Simulation summary

Formula & Space group & System & observed & Theory & Result \\
\hline
YScInN$_3$ & P3m1 & under biaxial strain of -0.75% in the (10$\bar{1}$0) plane & - & r2SCAN & frequency of the lowest Γ-point optical mode (negative values denote imaginary frequencies) 108.0 1/cm; mean phonon thermal conductivity κ$_{ph}$ at a temperature of 300 K 11.06 W/m·K; lattice contribution to the thermal conductivity normal to the c axis at 300 K 12.22 W/m·K; lattice thermal conductivity parallel to c (300 K) 8.732 W/m·K; direction-averaged lattice contribution to the thermal conductivity at 300 K with every element isotopically pure 11.07 W/m·K \\
Mg3ZnGe2O8 & R-3m & - & - & PET-OMAD-S (machine-learned potential) & frequency of the lowest Γ-point optical mode (negative values denote imaginary frequencies) 135.5 1/cm; mean phonon thermal conductivity κ$_{ph}$ at a temperature of 300 K 16.07 W/m·K; lattice contribution to the thermal conductivity normal to the c axis at 300 K 15.58 W/m·K; lattice thermal conductivity parallel to c (300 K) 17.05 W/m·K; direction-averaged lattice contribution to the thermal conductivity at 300 K with every element isotopically pure 16.66 W/m·K \\
Al$_2$CO & P$\bar{4}$m2 & under biaxial strain of -1% in the (001) plane & - & r2SCAN & frequency of the lowest Γ-point optical mode (negative values denote imaginary frequencies) 306.5 1/cm; mean phonon thermal conductivity κ$_{ph}$ at a temperature of 300 K 55.89 W/m·K; lattice contribution to the thermal conductivity normal to the c axis at 300 K 62.92 W/m·K; lattice thermal conductivity parallel to c (300 K) 41.84 W/m·K; direction-averaged lattice contribution to the thermal conductivity at 300 K with every element isotopically pure 56.02 W/m·K \\
TaNb & Fd-3m & - & - & rev-vdW-DF2 & frequency of the lowest Γ-point optical mode (negative values denote imaginary frequencies) 141.2 1/cm \\
BaPtBiO$_6$ & P312 & +1% [11$\bar{2}$0] uniaxial strain, lateral dimensions fixed & - & MACE-MPA-0 (machine-learned potential) & frequency of the lowest Γ-point optical mode (negative values denote imaginary frequencies) 72.84 1/cm \\
BaSrMo$_2$O$_8$ & Pm & under biaxial strain of +0.8% in the (100) plane & - & HSE06 & frequency of the lowest Γ-point optical mode (negative values denote imaginary frequencies) 34.93 1/cm \\
Ti$_2$ZnN & P6$_3$/mmc & under biaxial strain of -1% in the (0001) plane & - & PET-MAD-S 1.6 (machine-learned potential) & frequency of the lowest Γ-point optical mode (negative values denote imaginary frequencies) 76.65 1/cm \\
K$_2$HSeI & P2$_1$/m & - & - & PBEsol & frequency of the lowest Γ-point optical mode (negative values denote imaginary frequencies) 31.57 1/cm; average high-frequency dielectric constant 3.118; static refractive index n(0) averaged over directions 1.766 \\
Ti$_2$AgH$_2$ & I4/mmm & - & - & PBEsol & frequency of the lowest Γ-point optical mode (negative values denote imaginary frequencies) 136.8 1/cm \\
Pb$_2$ZnO$_2$Cl$_2$ & C2/m & - & - & LDA & frequency of the lowest Γ-point optical mode (negative values denote imaginary frequencies) 62.79 1/cm \\
InGa$_4$P$_3$Sb$_2$ & R3m & under biaxial strain of -1.5% in the (0001) plane & - & PBEsol & frequency of the lowest Γ-point optical mode (negative values denote imaginary frequencies) 35.27 1/cm \\
Rb$_2$CsKAg$_4$S$_4$ & C2/m & under biaxial strain of +1% in the (100) plane & - & PBEsol & frequency of the lowest Γ-point optical mode (negative values denote imaginary frequencies) 45.71 1/cm \\
VP$_4$ & C2/m & - & - & PET-OMat-S (machine-learned potential) & frequency of the lowest Γ-point optical mode (negative values denote imaginary frequencies) 168.8 1/cm \\
NiCo$_2$Al$_3$ & P4/mmm & - & - & PBEsol & frequency of the lowest Γ-point optical mode (negative values denote imaginary frequencies) 161.6 1/cm \\
Al$_4$PAs$_2$Sb & P$\bar{4}$2m & uniaxially strained by -1.2% along [110] & - & PBEsol & frequency of the lowest Γ-point optical mode (negative values denote imaginary frequencies) 78.40 1/cm; mean phonon thermal conductivity κ$_{ph}$ at a temperature of 300 K 32.87 W/m·K; lattice contribution to the thermal conductivity normal to the c axis at 300 K 32.34 W/m·K; lattice thermal conductivity parallel to c (300 K) 33.94 W/m·K; direction-averaged lattice contribution to the thermal conductivity at 300 K with every element isotopically pure 33.40 W/m·K \\
W2VSi6 & C222 & - & - & PET-OMat-S (machine-learned potential) & frequency of the lowest Γ-point optical mode (negative values denote imaginary frequencies) 143.8 1/cm \\
orthorhombic LaScO$_3$ & - & under biaxial strain of +0.8% in the (001) plane & LaScO3 (Pnma): refractive index 2.15 (film, ellipsometry at 400 nm) & r2SCAN & frequency of the lowest Γ-point optical mode (negative values denote imaginary frequencies) 91.12 1/cm; average high-frequency dielectric constant 4.620; static refractive index n(0) averaged over directions 2.149 \\
Ta$_2$WMo$_2$ & I4mm & - & - & PET-OMat-S (machine-learned potential) & frequency of the lowest Γ-point optical mode (negative values denote imaginary frequencies) 87.22 1/cm \\
HfPtAl & P6$_3$/mmc & - & - & HISS & frequency of the lowest Γ-point optical mode (negative values denote imaginary frequencies) -69.52 1/cm \\
Br2ICl & C2/m & -1.5% biaxial strain in the (001) plane & - & r²SCAN+D3(BJ) & frequency of the lowest Γ-point optical mode (negative values denote imaginary frequencies) 35.45 1/cm \\
MoNb$_6$Pd & I4/mmm & - & - & PET-MAD-S 1.6 (machine-learned potential) & frequency of the lowest Γ-point optical mode (negative values denote imaginary frequencies) 116.0 1/cm \\
MgLaPdSi$_2$ & I$\bar{4}$m2 & - & - & MACE-MPA-0 (machine-learned potential) & frequency of the lowest Γ-point optical mode (negative values denote imaginary frequencies) 88.31 1/cm \\
Sr2SCl2 & R-3m & on the lattice of Sr2SBr2 & - & HSE06+D3 & frequency of the lowest Γ-point optical mode (negative values denote imaginary frequencies) 63.78 1/cm \\
SrHg$_2$In$_2$ & I4/mmm & - & - & PBEsol & frequency of the lowest Γ-point optical mode (negative values denote imaginary frequencies) 33.91 1/cm \\
Cu2CdSiS4 & Pmn21 & - & - & PBEsol & frequency of the lowest Γ-point optical mode (negative values denote imaginary frequencies) 49.44 1/cm \\
Co$_2$FeSi & Fm$\bar{3}$m & - & - & HSE06 & frequency of the lowest Γ-point optical mode (negative values denote imaginary frequencies) 254.0 1/cm \\
Lu$_2$InS & R$\bar{3}$m & - & - & PBEsol & frequency of the lowest Γ-point optical mode (negative values denote imaginary frequencies) 87.23 1/cm; phonon-induced electrical resistivity parallel to the basal plane at 300 K 22.34 μΩ-cm; c-axis resistivity due to electron-phonon scattering at 300 K 31.91 μΩ-cm; λ$_e$-ph 0.338; electron MFP at 300 K 7.511 nm \\
Sb$_6$GaP$_3$As$_4$ & R3m & in the In$_6$GaP$_3$As$_4$ lattice & - & r2SCAN & frequency of the lowest Γ-point optical mode (negative values denote imaginary frequencies) -42.17 1/cm \\
BaSr$_3$Zn$_2$ & P4mm & - & - & PBEsol & frequency of the lowest Γ-point optical mode (negative values denote imaginary frequencies) 32.56 1/cm \\
La$_3$LuAu$_4$O$_4$ & I4mm & - & - & r2SCAN & frequency of the lowest Γ-point optical mode (negative values denote imaginary frequencies) 19.56 1/cm \\
Ba2ReH7 & Cm & +0.8% biaxial strain in the (001) plane & - & r2SCAN & frequency of the lowest Γ-point optical mode (negative values denote imaginary frequencies) -45.12 1/cm; average high-frequency dielectric constant 4.165; static refractive index n(0) averaged over directions 2.041 \\
Sc4GaAs5 & Imm2 & on the lattice of In4GaAs5 & - & r2SCAN & frequency of the lowest Γ-point optical mode (negative values denote imaginary frequencies) 38.33 1/cm \\